Calculations on ordered Si2.5Ge0.5P4 in #6 with SevenNet-0 (machine-learned potential) yield a cell volume per atom of 21.3 A^3/atom. With DFT (LDA), we obtain for CoGeNiSi in #99 a cell volume per atom of 11.6 A^3/atom. Calculations on TaMoPt2 in Pmm2 with EAM (force field) yield a cell volume per atom of 16.3 A^3/atom. With MACE-MPA-0 (machine-learned potential), we obtain for AlN6Sc5 in #12 ([100] axis strained uniaxially by +0.5%) a cell volume per atom of 11.1 A^3/atom. With PBE+D3(BJ), we obtain for GaInSSe in #156 (under biaxial strain of -1.2% in the (0001) plane) a cell volume per atom of 25.0 A^3/atom. With Tersoff (force field), we obtain for C in Fd-3m (-0.5% biaxial strain in the (001) plane) a cell volume per atom of 5.6 A^3/atom. Measurements on unstrained C (Fd-3m) find a volume of 5.67 Å³/atom (313 K, diffraction). Calculations on AuGaScY in #215 (under biaxial strain of -1.6% in the (001) plane) with DFT-PBEsol yield a cell volume per atom of 20.3 A^3/atom. With rigid-ion Morse (force field), we obtain for tetragonal barium metatitanate (remark: doubtful) a cell volume per atom of 12.8 A^3/atom. Experimentally, it has a volume of 12.81 Å³/atom (298 K, diffraction). Calculations on ordered Pd2Ge0.25Si0.75 in #6 with DFT-PBEsol yield a cell volume per atom of 14.2 A^3/atom. With DFT-PBE, we obtain for ordered InP0.5Sb0.5 in #160 a cell volume per atom of 31.6 A^3/atom. With PET-OMAD-S (machine-learned potential), we obtain for HfGeSi2O8 in Pmmm (+1.2% uniaxial strain along [100]) a cell volume per atom of 9.5 A^3/atom. Calculations on BaO6SrTiZr in #216 with DFT-r2SCAN yield a cell volume per atom of 13.4 A^3/atom. Calculations on Ta2Se8I in I422 (-0.8% biaxial strain in the (001) plane) with DFT-PBEsol yield a cell volume per atom of 25.9 A^3/atom. With SevenNet-l3i5 (machine-learned potential), we obtain for Cu4Ga3InO8 in #164 (under biaxial strain of -1.5% in the (0001) plane) a cell volume per atom of 11.8 A^3/atom. Calculations on AlAs2B3N2 in #8 with DFT-r2SCAN yield a cell volume per atom of 11.0 A^3/atom. Calculations on C4GeSi4Sn in #156 (under biaxial strain of +2% in the (10-10) plane) with MACE-MPA-0 (machine-learned potential) yield a cell volume per atom of 13.8 A^3/atom. With MACE-MPA-0 (machine-learned potential), we obtain for Fe6ZnGe in P2/m a cell volume per atom of 12.5 A^3/atom. With DFT-PBEsol, we obtain for Al2GaSb3 in #8 a cell volume per atom of 29.1 A^3/atom. Calculations on KLaO2 in #194 with SevenNet-0 (machine-learned potential) yield a cell volume per atom of 22.3 A^3/atom. Measurements on KLaO2 (R-3m) find a volume of 18.49 Å³/atom (diffraction). With DFT-PBEsol, we obtain for Ag2AuIr in #25 a cell volume per atom of 16.1 A^3/atom. Calculations on ordered W0.5Mo0.5C in #194 (under biaxial strain of +0.75% in the (0001) plane) with PET-OMat-S (machine-learned potential) yield a cell volume per atom of 10.7 A^3/atom. Calculations on iron orthotantalate (FeTaO4) in #12 with DFT-r2SCAN yield a cell volume per atom of 12.8 A^3/atom. With PBE+D3(BJ), we obtain for HfS6SnTa in #156 (at 1 GPa) a cell volume per atom of 20.3 A^3/atom. With DFT-r2SCAN, we obtain for molybdenum monoboride (MoB) in #141 (under biaxial strain of +1% in the (100) plane) a cell volume per atom of 10.5 A^3/atom. In experiments on unstrained MoB (I41/amd), the volume is 10.23 Å³/atom (diffraction).